Simulation summary

r2SCAN meta-GGA gives La4GeAsTe2 (space group P2/m) (+1% biaxial strain in the (010) plane) a volume per atom of 32.9 Å³/atom.
r2SCAN meta-GGA predicts that Ag3Cu4 (space group #139) (-3% biaxial strain in the (001) plane) has a volume per atom of 13.9 Å³/atom.
MACE-MPA-0 (machine-learned potential) gives Lu2NbO7Ti (space group #63) a volume per atom of 12.3 Å³/atom.
r2SCAN+rVV10 predicts that Mo2Se2Te4V (space group #156) has a volume per atom of 24.8 Å³/atom.
MACE-MPA-0 (machine-learned potential) gives Bi4Hf5 (space group #87) (+0.8% biaxial strain in the (001) plane) a volume per atom of 26.2 Å³/atom.
SCAN+rVV10 predicts that ordered Ga0.5Sc0.5N (space group #164) has a volume per atom of 12.2 Å³/atom.
SG4 predicts that AlYZn (space group #194) (-1.2% biaxial strain in the (0001) plane) has a volume per atom of 19.9 Å³/atom.
PET-OMat-S (machine-learned potential) gives Ti2CrCN2 (space group Fmm2) (at 8 GPa) a volume per atom of 9.2 Å³/atom.
rVV10 predicts that C12H36Cl12O6S6Tc3 (space group #2) has a volume per atom of 13.3 Å³/atom.
rSCAN gives Co3Ni (space group #187) (+0.5% biaxial strain in the (0001) plane) a volume per atom of 10.6 Å³/atom.
AM05 gives AgCd2InSe4 (space group #121) a volume per atom of 28.1 Å³/atom.
r2SCAN meta-GGA gives ordered EuS0.5Te0.5 (space group #123) (+3% uniaxial strain along [100]) a volume per atom of 30.9 Å³/atom.
r2SCAN meta-GGA gives ordered Zr0.5Ti0.5O2 (space group #13) a volume per atom of 10.6 Å³/atom.
GGA-PBEsol gives Ag3Co (space group #221) a volume per atom of 15.3 Å³/atom.
CHGNet 0.3.0 (machine-learned potential) predicts that Ag3CuRu2 (space group #38) has a volume per atom of 15.9 Å³/atom.
r2SCAN meta-GGA predicts that ordered Cd0.5Hg0.5BeTe2 (space group #121) has a volume per atom of 28.5 Å³/atom.
Experimentally, NiZn (Pm-3m) has a volume of 12.30 Å³/atom (diffraction). DFT-LDA gives beta-NiZn (space group #221) a volume per atom of 11.0 Å³/atom.
WC predicts that BaLuTe2F (space group P4/mmm) has a volume per atom of 29.8 Å³/atom.
r2SCAN meta-GGA gives Ca2MoO5 (space group #5) a volume per atom of 15.1 Å³/atom.
Measurements on CrSi2 (P6222) find a volume of 12.02 Å³/atom (diffraction). GGA-PBEsol gives hexagonal CrSi2 a volume per atom of 11.6 Å³/atom.
MACE-MPA-0 (machine-learned potential) gives Ag2Se3 (space group #43) a volume per atom of 26.3 Å³/atom.
LAK gives CdNi6Ta (space group #123) (-3% biaxial strain in the (001) plane) a volume per atom of 12.7 Å³/atom.
r2SCAN meta-GGA predicts that ordered Si1.5Ge0.5C (space group #36) has a volume per atom of 13.2 Å³/atom.
r2SCAN meta-GGA predicts that Au2LaO4 (space group #88) has a volume per atom of 14.1 Å³/atom.
DFT-LDA gives AsLi3O4 (space group #218) a volume per atom of 9.9 Å³/atom.
DFT-LDA predicts that F6NNaRb2 (space group #225) has a volume per atom of 13.0 Å³/atom.
rev-vdW-DF2 predicts that Br3ClV (space group #31) (at 0.5 GPa) has a volume per atom of 30.4 Å³/atom.
MACE-MPA-0 (machine-learned potential) gives O3Pb2Pd (space group #71) a volume per atom of 16.2 Å³/atom.
SevenNet-0 (machine-learned potential) gives Ag3Cu4Ni (space group #10) a volume per atom of 14.1 Å³/atom.
SevenNet-0 (machine-learned potential) gives BaBiLaO6Sr (space group #8) a volume per atom of 17.1 Å³/atom.
r2SCAN meta-GGA predicts that S4SeSr6Te (space group #12) (at 1.5 GPa) has a volume per atom of 29.0 Å³/atom.
GGA-PBEsol gives Au6Bi3SbSn2 (space group #38) (+0.8% uniaxial strain along [001]) a volume per atom of 23.9 Å³/atom.